Simulation summary

compound	space group	case	method	remark	result	expt.
alpha-MoB2	P6/mmm	(11-20) surface, 4.5 Å film	r2SCAN+rVV10	-	density of states N(E) averaged over approximately E_F ± 0.2 eV 0.564 states/eV per atom	-
L10 PdFe	P4/mmm	(110)-oriented surface, slab thickness = 3.8 Å	PBE	-	density of states N(E) averaged over approximately E_F ± 0.2 eV 1.059 states/eV per atom; spin polarisation of the electronic states near the Fermi level -66.86 %; maximum local spin moment 3.078 μ_B	-
orthorhombic NiSi	Pmmn	(010)-oriented surface, slab thickness = 9.8 Å	r2SCAN	-	density of states N(E) averaged over approximately E_F ± 0.2 eV 0.338 states/eV per atom	-
NiFe	P2/m	-	PBE	-	density of states N(E) averaged over approximately E_F ± 0.2 eV 0.815 states/eV per atom; spin polarisation of the electronic states near the Fermi level -60.01 %; maximum local spin moment 2.651 μ_B	NiFe (alloy, Fm-3m): ordered moment 2.6 μB (for Fe, neutron diffuse scattering)
rock-salt ThSb	-	(001)-oriented surface, slab thickness = 15.7 Å	PBEsol	-	density of states N(E) averaged over approximately E_F ± 0.2 eV 0.670 states/eV per atom	-
RuIr	P-6m2	-	LDA	-	density of states N(E) averaged over approximately E_F ± 0.2 eV 0.861 states/eV per atom; mean Fermi velocity ⟨v_F⟩ 5.629 10⁵ m/s	-
hexagonal SiC	P6_3/mmc	(10-10)-oriented surface, slab thickness = 9.9 Å	PBE+rVV10L	-	density of states N(E) averaged over approximately E_F ± 0.2 eV 0.414 states/eV per atom	-
D022 Al3Ti	-	(100)-oriented surface, slab thickness = 3.8 Å	WC	-	density of states N(E) averaged over approximately E_F ± 0.2 eV 1.056 states/eV per atom	-
monoclinic Mo2W3	C2/m	-	PBEsol	-	density of states N(E) averaged over approximately E_F ± 0.2 eV 0.523 states/eV per atom	-
L12 Ir3V	-	(111)-oriented surface, slab thickness = 11.0 Å	revPBE	-	density of states N(E) averaged over approximately E_F ± 0.2 eV 0.833 states/eV per atom	-
TiMnZnPb	Pmm2	(110) surface, 7.1 Å film	PBEsol	doubtful	density of states N(E) averaged over approximately E_F ± 0.2 eV 0.826 states/eV per atom; spin polarisation of the electronic states near the Fermi level -25.04 %; maximum local spin moment 3.197 μ_B	-
Ba2SrPt3Sb3	R32	(10-10) surface, 6.8 Å film	optB88-vdW	-	density of states N(E) averaged over approximately E_F ± 0.2 eV 0.411 states/eV per atom	-